HSE run on hexagonal gadolinium oxide finished: mean atomic volume = 14 Å3/atom; vs expt.: Gd2O3 (Ia-3): volume 15.70 Å³/atom (diffraction)
r²SCAN+rVV10 run on PdBrCl in C2 finished: mean atomic volume = 25 Å3/atom
r²SCAN+rVV10 run on NaSrLaBr6 in P3 finished: mean atomic volume = 29 Å3/atom
HSE run on CsLa3O4F2 in P-3m1 finished: mean atomic volume = 19 Å3/atom
r²SCAN+rVV10 run on LiZnGaP2 in P-4m2 finished: mean atomic volume = 17 Å3/atom
r²SCAN run on Cs4Sr(O2)3 in P-6m2 finished: mean atomic volume = 28 Å3/atom
GGA-PBEsol run on Ru2ZrIn in Fm-3m finished: mean atomic volume = 16 Å3/atom
r²SCAN run on ZrCu in Cm finished: mean atomic volume = 17 Å3/atom
HSEsol run on Sr3BiO3Br3 in P31m finished: mean atomic volume = 29 Å3/atom
GGA-PBE run on LaZn3P3 in P63/mmc finished: mean atomic volume = 21 Å3/atom
r²SCAN run on Ta4Co5As5 in I-4 finished: mean atomic volume = 16 Å3/atom
r²SCAN run on TiFeAs in Pnma finished: mean atomic volume = 14 Å3/atom